Task: estimate the r2SCAN+rVV10 result for Ba2GdNbO6 in I4/m.
Answer: net spin moment 0.70 Bohr magnetons per atom

Q: What does HISS give for S1 Tl2 in R3 (r2SCAN+rVV10 optimized structure)?
A: The computed energy gap is 1.44 eV.
Experiment gives it a band gap of 1.12 eV (anti-CdI2-type superstructure, optical absorption).